EuSeO4 (space group I4_1/a) / r²SCAN+U, with Eu²⁺ and U = 5 eV / r2SCAN+U energy of the lowest unoccupied 4f state: 13.6 eV / r2SCAN+U energy of the highest occupied 4f state: 2.8 eV
La2CoAlO6 (space group R-3) / r²SCAN+U / atomic volume: 10.9 Å³ per atom
γ-lithium metaaluminate / hybrid DFT (HSE06) / atomic volume: 10.4 Å³ per atom; vs experiment: volume = 10.43 Å³/atom (345 K, diffraction)
ScCoH6 (space group C2/c) / PBEsol, harmonic / minimum PBEsol ω_opt at Γ (< 0 if imaginary): 78 cm^-1 / ω_max(Γ) (PBEsol, no NAC): 1965 cm^-1 / PBEsol-calculated frequency of the lowest-lying cell-doubling phonon (negative for an unstable mode): 59 cm^-1 / PBEsol minimum phonon frequency ω_min (negative if imaginary, otherwise set to 0): 0 cm^-1 / PBEsol highest phonon frequency ω_max: 1966 cm^-1 / PBEsol mean phonon frequency ⟨ω⟩: 885 cm^-1
BeMnF4 (space group I4_1/amd), double counting: following, kelvin: 300 / PBEsol+DMFT at 300 K, paramagnetic / paramagnetic DMFT band gap: 8.3 eV / largest long-lived local moment along one axis in paramagnetic DMFT: 4.9 μ_B / largest equal-time local moment along one axis in DMFT: 4.94 μ_B
Th2NiC2 (space group I4/mmm) / DFT (r2SCAN) / calculated density: 10.39 g/cm³ / E_compound − E_competing phases: -56 meV/atom / crystal binding energy relative to isolated atoms: 6.82 eV per atom / density of states at the Fermi energy: 0.26 per eV per atom
Rb2MnBr4 (space group I4/mmm) / r²SCAN+U / highest magnetic moment on any atom: 4.54 μ_B / saturation magnetic polarisation Js: 0.00 T / magnetic energy difference ΔE = E_other − EFM (lowest-energy other order): -26 meV per magnetic atom
UON (space group P4/nmm) / hybrid DFT (HSE06) / calculated VBM–CBM gap: 1.19 eV
cubic double perovskite strontium aluminum tantalate / DFT (r2SCAN) / K0: 188 GPa
potassium aurate (space group Pmmm) / rev-vdW-DF2 / calculated density: 6.98 g/cm³ / E_compound − E_competing phases: -99 meV/atom; vs experiment: density = 7.06 g/cm³ (X-ray powder diffraction)
zirconium nitride iodide (space group P2_1/m) / r²SCAN+rVV10 / total magnetic moment per atom: 0.00 Bohr magnetons per atom
ZrFeSi (space group Pnma) / DFT (r2SCAN) / ΔEf: -0.70 eV per atom